With optB88-vdW, we obtain for a sheet of monoclinic Hf2ZrS6 (C2/m) (1-layer slab) a hole mass (harmonic mean over directions) of 0.261 m_e.
Calculations on orthorhombic ordered Mg0.75Zn0.25S (Cmmm) with PBEsol+D3 (remark: doubtful) yield a hole mass (harmonic mean over directions) of 0.721 m_e.
Calculations on orthorhombic ordered InTe0.5Se0.5 (Pmn21) with TPSS yield a hole mass (harmonic mean over directions) of 0.558 m_e.
With AM05, we obtain for rhombohedral ordered AlP0.5As0.5 (R3m) a hole mass (harmonic mean over directions) of 0.283 m_e.
With GGA-PBE, we obtain for Ta2VNbO10 (Amm2) (remark: doubtful) a hole mass (harmonic mean over directions) of 2.903 m_e.
With DFT-LDA, we obtain for a sheet of monoclinic ordered SnS1.5Se0.5 (Cm) (1-layer slab) a hole mass (harmonic mean over directions) of 0.439 m_e.
Calculations on monoclinic Te2TiO6 (P21/c) with GGA-PBE yield a hole mass (harmonic mean over directions) of 2.206 m_e.
Calculations on gamma-InSe (R3m) with r²SCAN+D4 yield a hole mass (harmonic mean over directions) of 0.191 m_e. When it is measured, the hole mass is 0.73 m_e (3-layer polytype, in the basal plane, photoluminescence of acceptor levels).
Calculations on a sheet of CdI2-type SnSe2 (1-layer slab) with PBE+D3(BJ) yield a hole mass (harmonic mean over directions) of 0.374 m_e.
With GGA-PBEsol, we obtain for CdMg3O4 (Amm2) a hole mass (harmonic mean over directions) of 1.244 m_e, a shear modulus (Hill average) of 29.96 GPa, a Young's modulus (Hill average) of 82.23 GPa, a highest zone-centre vibration of the computed cell of 593.8 cm⁻¹, a Poisson's ratio (Hill average) of 0.372 and a longitudinal speed of sound in a polycrystal of 6.203 km/s.
With DFT-LDA, we obtain for monoclinic ZrCl4 (P2/c) (remark: doubtful) a hole mass (harmonic mean over directions) of 1.237 m_e.
Calculations on monoclinic Zr3GeSi2N8 (Pm) with DFT-LDA (remark: doubtful) yield a hole mass (harmonic mean over directions) of 1.503 m_e.
With r²SCAN+rVV10, we obtain for a sheet of hexagonal GaS (P-6m2) (layer count 2) a hole mass (harmonic mean over directions) of 4.015 m_e.
Calculations on a sheet of 3R-GaSe (1-layer slab) with r²SCAN+D4 yield a hole mass (harmonic mean over directions) of 2.903 m_e.
With WC, we obtain for a sheet of monoclinic ordered GeS0.5Se0.5 (P21/m) (layer count 3) (remark: doubtful) a hole mass (harmonic mean over directions) of 0.730 m_e.
Calculations on rhombohedral NaLaOSe (R3m) with RPBE (remark: doubtful) yield a hole mass (harmonic mean over directions) of 0.752 m_e.
With GGA-PBEsol, we obtain for tetragonal ordered Sc0.6In0.2Al0.2N (I4mm) (remark: doubtful: the gap is so narrow that the bands may be inverted) a hole mass (harmonic mean over directions) of 0.335 m_e.
With SCAN, we obtain for orthorhombic Sc2YAlN4 (Pmmm) a hole mass (harmonic mean over directions) of 0.391 m_e.
With GGA-PBE, we obtain for monoclinic Al6P2As3Sb (Cm) a hole mass (harmonic mean over directions) of 0.292 m_e, a shear modulus (Hill average) of 38.41 GPa, a Young's modulus (Hill average) of 96.94 GPa, a Poisson's ratio (Hill average) of 0.262 and a Vickers hardness (empirical estimate) of 5.801 GPa.
With GGA-PBEsol, we obtain for orthorhombic ordered In0.5Ga0.5S (Pmn21) a hole mass (harmonic mean over directions) of 0.482 m_e.
With r2SCAN meta-GGA, we obtain for triclinic CdIn2SeS3 (P1) a hole mass (harmonic mean over directions) of 0.472 m_e and an energy of mixing from CdIn2Se4 and CdIn2S4 in the I-4 structure of 1.653 meV/atom.
With GGA-PBEsol, we obtain for Pb4SnS2Te3 (R-3m) (remark: doubtful: the gap is so narrow that the bands may be inverted) a hole mass (harmonic mean over directions) of 0.077 m_e.
Calculations on trigonal YAlO3 (P3m1) with r2SCAN meta-GGA yield a hole mass (harmonic mean over directions) of 1.334 m_e.
Calculations on a sheet of BiTeI (P63mc) (1 layer) with r²SCAN+D4 yield a hole mass (harmonic mean over directions) of 0.748 m_e.
Calculations on a sheet of SnO2 (P63mc) (3 layers) with rev-vdW-DF2 (remark: doubtful) yield a hole mass (harmonic mean over directions) of 6.617 m_e.
With GGA-PBE, we obtain for triclinic TeSe3O12 (P-1) (remark: doubtful) a hole mass (harmonic mean over directions) of 2.529 m_e.
With SCAN, we obtain for monoclinic YAl3P3N (Cm) a hole mass (harmonic mean over directions) of 0.504 m_e.
Calculations on a sheet of monoclinic ordered W0.25Mo0.75O3 (Cm) (layer count 2) with rev-vdW-DF2 yield a hole mass (harmonic mean over directions) of 1.218 m_e.
With DFT-LDA, we obtain for ScAlMgO4 (R3m) a hole mass (harmonic mean over directions) of 1.959 m_e.
With GGA-PBE, we obtain for monoclinic ordered ZnSe0.25Te0.625S0.125 (Pm) a hole mass (harmonic mean over directions) of 0.193 m_e and an energy of mixing from Zn4SeTe3 and Zn4SeS3 in the R3m structure of 18.53 meV/atom.
With mBJ, we obtain for monoclinic Sn2GeN4 (P21/m) (remark: doubtful) a hole mass (harmonic mean over directions) of 3.810 m_e.
With r2SCAN meta-GGA, we obtain for a sheet of ZnPbCl6 a hole mass (harmonic mean over directions) of 3.797 m_e.